{"formula": "SnZr₂O₆", "sg": "C2, #5", "xc": "rigid-ion Morse (force field)", "remark": "doubtful; without LO-TO splitting", "highest-frequency Γ mode without LO–TO splitting [cm^-1]": 1003}
{"formula": "stishovite (SiO₂)", "sg": "P4₂/mnm, #136", "case": "+1.5% uniaxial strain parallel to [100]", "xc": "DFT-PBEsol", "remark": "without LO-TO splitting", "highest-frequency Γ mode without LO–TO splitting [cm^-1]": 916, "lab value": "unstrained SiO2 (rutile (stishovite), P42/mnm): highest zone-centre phonon = 967 cm⁻¹ (Raman scattering)"}